First-principles data

Mg3STe2 [Imm2, No. 44] / PBEsol / heat of formation -0.99 eV atom⁻¹
Pt2MoTeSe5 [Cm] / WC / heat of formation -0.32 eV atom⁻¹
V2MoSi2 [P4/mbm] / r2SCAN / heat of formation -0.46 eV atom⁻¹
Hf2OZn [Cmcm, No. 63] / r2SCAN (remark: doubtful) / heat of formation -1.33 eV atom⁻¹
CuFeTi2 [P4/mmm, No. 123] / PBEsol / heat of formation -0.25 eV atom⁻¹
CaNaP [F-43m, No. 216] / N12 / heat of formation -0.64 eV atom⁻¹
Sc4PAsBi2 [Imma], C2/m order with 46% unlike pairs / PBEsol / heat of formation -1.07 eV atom⁻¹
CaPb2Se4Sr [Imma, No. 74] / LDA (remark: doubtful: it includes the strain energy of another functional's geometry) / heat of formation -1.37 eV atom⁻¹
Nb2Co3 [I4/mmm] / r2SCAN (remark: doubtful: a missing or small moment may come from starting with too little spin, or none) / heat of formation 0.07 eV atom⁻¹
Cu2Lu2PbSe6Sr [Amm2, No. 38] / PBEsol / heat of formation -1.25 eV atom⁻¹
S2Si [Pa-3, No. 205] / r2SCAN+D3(BJ) / heat of formation -0.32 eV atom⁻¹ [experiment: S2Si (Ibam): formation enthalpy -250.6 kJ/mol, or -0.8658 eV/atom (298 K)]
Cr4Ga3Nb [I4/mmm, No. 139] / r2SCAN / heat of formation -0.08 eV atom⁻¹
UCoAs2 [P4/nmm] / PBEsol / heat of formation -0.55 eV atom⁻¹
As4BIn4Sb [R3m, No. 160] / r2SCAN / heat of formation -0.03 eV atom⁻¹
GeNbSiZr [Pmmm, No. 47] / MACE-MPA-0 (machine-learned potential) / heat of formation -0.40 eV atom⁻¹
Au2C2N2SeS [Pm] / PBEsol+D3(BJ) (remark: doubtful: it includes the strain energy of another functional's geometry) / heat of formation 0.55 eV atom⁻¹
N2NbZr [C2/m, No. 12] / PET-OMat-S (machine-learned potential) / heat of formation -1.38 eV atom⁻¹
BiTe [Fm-3m] / SCAN / heat of formation -0.02 eV atom⁻¹ [experiment: BiTe (P-3m1): formation enthalpy -34 kJ/mol (298 K, EMF of concentration cells)]
Cu8In3Sn [R3m, No. 160] / HSE06 / heat of formation -0.05 eV atom⁻¹
CuO4Sc2 [I4/mmm, No. 139] / r2SCAN / heat of formation -2.79 eV atom⁻¹
CuNi8PtSn2 [P3m1, No. 156] / PET-OMat-S (machine-learned potential) / heat of formation -0.04 eV atom⁻¹
CaO2 [Pa-3, No. 205] / PBEsol / heat of formation -2.04 eV atom⁻¹ [experiment: CaO2 (I4/mmm): formation enthalpy -157.5 kcal/mol]
C40 CrSi2 [P6_222, No. 180] / PBEsol (remark: doubtful: it includes the strain energy of another functional's geometry) / heat of formation -0.47 eV atom⁻¹ [experiment: formation enthalpy -23 kcal/mol (298 K)]
Al3MgSr2 [Cm, No. 8] / vdW-DF3-opt1 / heat of formation -0.26 eV atom⁻¹
Ba2Ca2CuZn [Amm2, No. 38] / r2SCAN-L (remark: doubtful: it includes the strain energy of another functional's geometry) / heat of formation -0.10 eV atom⁻¹
Al2Ta2Ti [P4/mbm, No. 127] / MS-B86bl / heat of formation -0.18 eV atom⁻¹
Ga7P6Sb [R3m, No. 160] / HSE06 (remark: doubtful: it includes the strain energy of another functional's geometry) / heat of formation -0.43 eV atom⁻¹
CNTi4 [Cmmm, No. 65] / r2SCAN / heat of formation -1.14 eV atom⁻¹
Hg8SeS3Te4 [C2] / PBEsol / heat of formation -0.15 eV atom⁻¹
Bi2C4Li6O16S [Fd-3, No. 203] / TM (remark: doubtful: it includes the strain energy of another functional's geometry) / heat of formation -1.61 eV atom⁻¹
Ag2NiSiTe4 [I-42m] / MACE-MPA-0 (machine-learned potential) / heat of formation -0.08 eV atom⁻¹
CoNiPd4Sn2 [Pmmm, No. 47] / SevenNet-0 (machine-learned potential) / heat of formation -0.33 eV atom⁻¹